First-principles data

[HSEsol] calcium hexaboride [Pm3̄m, #221]: length of lattice vector a = 4.120 angstrom; vs observed: a = 4.154 Å (D2_1)
[optB86b-vdW] zirconium tin carbide MAX phase: length of lattice vector a = 3.365 angstrom, unit cell dimension c = 14.578 angstrom; vs observed: a = 3.358 Å (powder)
[vdW-DF3-opt2] YGa [Cmcm]: length of lattice vector a = 4.302 angstrom, unit cell dimension b = 10.827 angstrom, unit cell dimension c = 4.038 angstrom; vs observed: a = 4.302, b = 10.86, c = 4.073 Å (on the paper's own axes)
[AM05] TmAu₂ [I4/mmm, #139]: length of lattice vector a = 3.631 angstrom, unit cell dimension c = 8.854 angstrom; vs observed: a = 3.644, c = 8.896 Å (diffraction)
[optB86b-vdW] Bi2Fe4O9 [Pbam]: length of lattice vector a = 7.956 angstrom, unit cell dimension b = 8.484 angstrom, unit cell dimension c = 5.965 angstrom; vs observed: a = 7.975, b = 8.441, c = 6.004 Å (orthorhombic Pbam, 200 K, neutron powder diffraction, on the paper's own axes)
[PBE] tetragonal trinickel phosphide: length of lattice vector a = 8.961 angstrom, unit cell dimension c = 4.384 angstrom; vs observed: a = 8.95, c = 4.39 Å (Ni3P type)
[HSE06+D3] uranium disilicide [I4₁/amd, #141]: length of lattice vector a = 3.868 angstrom, unit cell dimension c = 14.328 angstrom; vs observed: a = 3.922, c = 14.154 Å
[HSE06] tetragonal zinc phosphide: length of lattice vector a = 8.094 angstrom, unit cell dimension c = 11.400 angstrom; vs observed: a = 8.097, c = 11.45 Å (tetragonal)
[BLYP] CsDyZnTe₃ [Cmcm, #63]: length of lattice vector a = 4.565 angstrom, unit cell dimension b = 17.819 angstrom, unit cell dimension c = 12.054 angstrom; vs observed: a = 4.384, b = 16.709, c = 11.619 Å (153 K, diffraction, on the paper's own axes)
[r2SCAN+rVV10] cotunnite-type stannous chloride [Pnma, #62]: length of lattice vector a = 7.828 angstrom, unit cell dimension b = 4.315 angstrom, unit cell dimension c = 9.305 angstrom; vs observed: a = 7.793, b = 4.43, c = 9.207 Å (diffraction, on the paper's own axes)
[AM05] Cr₂₃C₆ [Fm3̄m, #225]: length of lattice vector a = 10.420 angstrom; vs observed: a = 10.656 Å (Cr23C6 type)
[MS2] neodymium ditelluride [P4/nmm, #129]: length of lattice vector a = 4.443 angstrom, unit cell dimension c = 9.088 angstrom; vs observed: a = 4.413, c = 9.026 Å (diffraction)
[B3LYP] CdSiO3 [P21/c]: length of lattice vector a = 7.036 angstrom, unit cell dimension b = 7.342 angstrom, unit cell dimension c = 15.332 angstrom, ∠(a, c) = 95.06 °; vs observed: a = 6.946, b = 7.256, c = 15.07 Å (on the paper's own axes)
[RPBE] CaCu5-type lanthanum pentanickel: length of lattice vector a = 5.053 angstrom, unit cell dimension c = 4.023 angstrom; vs observed: a = 5.023, c = 3.983 Å (CaCu5 type)
[PBE] C15 NbCo2 [Fd-3m]: length of lattice vector a = 6.730 angstrom; vs observed: a = 6.777 Å (MgCu2 type)
[HSEsol] CsCl-type thallium(I) bromide [Pm3̄m, #221]: length of lattice vector a = 3.932 angstrom; vs observed: a = 3.978 Å (cubic)